Task: estimate the MACE-MPA-0 (machine-learned potential) result for O$_{8}$Rb$_{2}$Se$_{2}$Sr (space group R-3m).
Answer: volume 17.3 Å³ per atom

Task: estimate the r2SCAN+D3(BJ) result for Sc3VO4Cl4 (space group Fmm2).
Answer: volume 17.9 Å³ per atom

Task: estimate the LDA result for LaCaNiCu (space group Amm2).
Answer: volume 21.3 Å³ per atom

Task: estimate the PBEsol result for FrRbKNaOBr2 (space group Imm2).
Answer: volume 31.9 Å³ per atom

Q: What does rVV10 give for Br$_{2}$PtS (space group P2$_{1}$/m) (-2% biaxial strain parallel to (100))?
A: The volume is 25.0 Å³ per atom.

Q: What does SCAN+rVV10 give for BrI$_{2}$La (space group P2$_{1}$/m)?
A: The volume is 36.3 Å³ per atom.

Q: What does rVV10 give for alpha-krypton difluoride (pressurized to 4 GPa)?
A: The volume is 15.7 Å³ per atom.

Q: What does PBEsol give for PdSb$_{3}$Zr$_{2}$ (space group P-4m2)?
A: The volume is 21.8 Å³ per atom.

Q: What does r2SCAN give for Cd$_{4}$HgTe$_{5}$ (space group R3m)?
A: The volume is 35.3 Å³ per atom.

Task: estimate the optPBE-vdW result for MgHfPtZn (space group F-43m) (at 5 GPa).
Answer: volume 16.7 Å³ per atom

Q: What does MACE-MPA-0 (machine-learned potential) give for AlGaNP (space group Pmn2$_{1}$)?
A: The volume is 15.6 Å³ per atom.

Q: What does HSE12s give for Cu$_{2}$NbTa$_{2}$W (space group Cmmm)?
A: The volume is 15.7 Å³ per atom.

Task: estimate the r2SCAN+SOC result for SrPdAuAg (space group I-4m2).
Answer: volume 20.5 Å³ per atom

Q: What does LDA give for GeSi$_{3}$Sn$_{2}$ (space group I-4m2) (+3% biaxial strain parallel to (001))?
A: The volume is 25.2 Å³ per atom.

Task: estimate the optB88-vdW result for Ba$_{3}$CaTe$_{4}$ (space group Cmmm) (+1% biaxial strain parallel to (001)).
Answer: volume 41.4 Å³ per atom

Q: What does PBEsol give for Mg2SnZnO4 (space group Pmm2)?
A: The volume is 11.8 Å³ per atom.

Task: estimate the PBEsol result for Mg$_{7}$Zn (space group P-6m2).
Answer: volume 21.1 Å³ per atom

Q: What does r2SCAN give for CuO$_{6}$Y$_{3}$ (space group P2/m)?
A: The volume is 12.6 Å³ per atom.

Q: What does r2SCAN give for Ti8Mg3Cd (space group C2/m)?
A: The volume is 18.6 Å³ per atom.

Task: estimate the AM05 result for Br$_{6}$CdRb$_{2}$Sn (space group R3).
Answer: volume 35.3 Å³ per atom

Task: estimate the PBEsol result for Na2CdBr4 (space group Cmmm).
Answer: volume 29.0 Å³ per atom

Task: estimate the HSE06 result for Hf5Mo (space group Cmmm).
Answer: volume 21.4 Å³ per atom

As measured, Mg2GeO4 (Fd-3m) has a volume of 10.01 Å³/atom (diffraction).
Q: What does r2SCAN give for spinel magnesium orthogermanate?
A: The volume is 10.0 Å³ per atom.

Q: What does PET-OMat-S (machine-learned potential) give for InPtTi (space group P6$_{3}$/mmc)?
A: The volume is 17.7 Å³ per atom.

Task: estimate the PET-OMAD-S (machine-learned potential) result for HfN$_{2}$STi (space group I4mm).
Answer: volume 18.0 Å³ per atom

Q: What does HSE06 give for Ag$_{2}$As$_{3}$CuSr$_{3}$ (space group R32)?
A: The volume is 24.6 Å³ per atom.

Q: What does HSE06 give for iridium monoboride (space group P4/nmm)?
A: The volume is 10.5 Å³ per atom.

Task: estimate the GFN1-xTB (tight binding) result for InGa2AlAs4 (space group R3m).
Answer: volume 23.8 Å³ per atom

Task: estimate the SOGGA result for SrCd2GeSi (space group Fmm2, no. 42).
Answer: volume 22.3 Å³ per atom

Task: estimate the HSE12s result for CuAg2C3N3S3 (space group Cm) (+3.6% biaxial strain in the (001) plane).
Answer: volume 23.0 Å³ per atom

Experiment gives VIr (P4/mmm) a volume of 14.00 Å³/atom (diffraction).
Q: What does r2SCAN+rVV10 give for VIr (space group I41/amd)?
A: The volume is 13.7 Å³ per atom.

Task: estimate the PBEsol result for Ag$_{4}$SSe (space group P4mm).
Answer: volume 22.2 Å³ per atom